Within PBE, GeSi2O6 (space group C2) (ε_[100] = -1%, uniaxial) is found to have an electron effective mass of 0.54 m₀.
Within GW (G₀W₀@PBE), SnS (tin(II) sulfide) (space group Pnma) (ε_[001] = +2%, uniaxial) (remark: doubtful: the k-points may have missed a band edge, or a crossing of bands) is found to have a calculated bandgap energy of 0.84 eV. When unstrained SnS (orthorhombic, Pnma) is measured, the band gap is 1.07 eV (ceramic).
Within SCAN, Hg6PBi (space group P-6m2) is found to have a density of states N(E) averaged over approximately EF ± 0.2 eV of 0.474 states/eV per atom.
Pb3SnTi2O9 (space group Pmm2) was studied in PBEsol (remark: without LO-TO splitting), where its maximum zone-center phonon frequency (no LO-TO splitting) equals 746 cm⁻¹.
Within PBEsol, InBNAs (space group P3m1) is found to have an isotropic shear modulus μ (Hill approximation) of 65.01 GPa, a Young's modulus E in the Hill approximation of 165.4 GPa, a second-order elastic constant C11 of 224.1 GPa, a second-order elastic constant C12 of 69.59 GPa, a second-order elastic constant C13 of 47.65 GPa and a second-order elastic constant C33 of 315.7 GPa.
NiAs2 (nickel diarsenide) (space group C2/c) (ε_[001] = +3%, uniaxial) was studied in PBE, where its total energy per atom referenced to zero strain equals 12.22 meV atom⁻¹ and its uniaxial stress σ (positive in tension) equals 7.000 GPa.
Within LDA, MnB4 (manganese tetraboride) (space group Immm) (FM ordering) is found to have a density of states N(E) averaged over approximately EF ± 0.4 eV of 0.226 states/eV per atom, a DOS spin polarization near EF of -1.39 % and a maximum spin magnetic moment on a single atom of 0.498 μ_B.
Within PET-MAD-S 1.6 (machine-learned potential), PtNi3Si4 (space group Pmc2_1) ((001) in-plane biaxial strain of +3%, no out-of-plane cell relaxation) is found to have a total energy per atom referenced to zero strain of 22.97 meV atom⁻¹ and an average in-plane stress (tensile positive) of 8.952 GPa.